[DFT (PBE)] In2AlP2As (space group P3m1), +3% biaxial strain in the (0001) plane: theoretical minimum direct band gap = 0.473 eV
[DFT-LDA] cobalt (space group Fd-3m): average volume per atom = 10.5 Å³/atom [experiment: Co (Fm-3m): volume 11.17 Å³/atom (diffraction)]
[DFT (PBE)] Li4TiO4 (space group Cmcm), +1% uniaxial strain along [001], other dimensions held (remark: doubtful: the k-points may have missed a band edge, or a crossing of bands): me* = 5.52 m₀
[r2SCAN meta-GGA] D019 SnV3 (space group P6_3/mmc): electronic density of states near the Fermi level (within about 0.2 eV) = 1.142 states/eV per atom
[DFT (PBE)] Bi4Re2CaSr (space group P4mm) (remark: doubtful): unit-cell edge length c = 11.04 Å
[DFT (PBE)] ZnMnS2 (space group Cm), biaxially strained by -0.75% in the (001) plane: maximum site-projected spin moment = 4.116 Bohr magnetons
[DFT (PBEsol)] MoTaW2 (space group Cmm2): density = 16.70 g/cm^3, average nearest-neighbor distance = 2.718 Å, a-axis lattice constant = 3.171 Å, lattice parameter b = 4.514 Å, unit-cell edge length c = 8.956 Å, mean Mo-site bond distance (CN = 14) = 2.929 Å
[DFT (PBE)] Al2ScInN4 (space group P3m1), at p = 6 GPa: average volume per atom = 12.5 Å³/atom
[DFT (PBE)] WO3 (space group Pm-3m), +0.75% biaxial strain in the (110) plane: wavenumber of the lowest-lying optical phonon at the Brillouin zone centre (negative if imaginary) = -312.9 1/cm
[DFT (PBE)] face-centered cubic gold: electronic density of states near the Fermi level (within about 0.2 eV) = 0.282 states/eV per atom, Fermi velocity averaged over the Fermi surface = 13.47 10⁵ m/s, Drude ħω_p (rms average over x, y and z) = 8.976 eV, direction-averaged ρλ = 8.350 10⁻¹⁶ Ω m² [experiment: plasma energy 9.06 eV (Drude fit to measured dielectric function)]
[DFT (PBE)] BaMnSb2 (space group I4/mmm), +0.5% biaxial strain in the (001) plane: average volume per atom = 30.7 Å³/atom [experiment: unstrained BaMnSb2 (I4/mmm): volume 31.22 Å³/atom (diffraction)]
[PET-OMat-S+D3(BJ) (machine-learned potential)] Ga4Te2SeS (space group P3m1): average volume per atom = 26.5 Å³/atom
[DFT (PBEsol)] AlZr2HfN4 (space group Pmm2): theoretical E_gap = 0.00 eV
[DFT (PBEsol)] CoCuSi4 (space group R-3m), at 2 GPa: electronic density of states near the Fermi level (within about 0.2 eV) = 0.270 states/eV per atom
[DFT (PBE)] MgCdZn2O4 (space group Cm), -2% biaxial strain in the (001) plane: first-shell Cd bond distance (max.) = 2.195 Å, εzz (z normal to the (001) plane) = 2.192 %
[DFT (PBEsol)] AlGa5N6 (space group Cm), biaxially strained by -1.6% in the (001) plane: average volume per atom = 11.0 Å³/atom
[DFT (PBEsol)] AlGa2In3Sb6 (space group Cm), biaxially strained by -1.5% in the (001) plane: average volume per atom = 31.0 Å³/atom
[HSE06@PBE] AgLaNCl (space group R3m), +3% biaxial strain in the (0001) plane: theoretical E_gap = 2.76 eV
[DFT (PBEsol)] Bi2Sn2Au (space group C222): average volume per atom = 27.1 Å³/atom
[PBE+D3(BJ)] BiSbSTe2 (space group R3m), -1% biaxial strain in the (0001) plane: εzz (z normal to the (0001) plane) = 1.079 %
[optB86b-vdW] MoTaCN (space group P3m1): N(EF) = 0.249 states/eV per atom, Fermi velocity averaged over the Fermi surface = 3.494 10⁵ m/s
[MS2] SnGeS4, sheet, +1% uniaxial strain in its plane, at right angles to a shortest lattice vector: EA = 5.58 eV
[MS2] A15 V3Ge (space group Pm-3n), at the lattice parameters of V3Si: electronic density of states near the Fermi level (within about 0.2 eV) = 1.319 states/eV per atom, degree of spin polarisation around EF = -14.12 %, maximum site-projected spin moment = 0.113 Bohr magnetons
[DFT (PBE)] hcp silver, hcp (A3) input geometry: average volume per atom = 17.9 Å³/atom [experiment: volume 17.81 Å³/atom (diffraction)]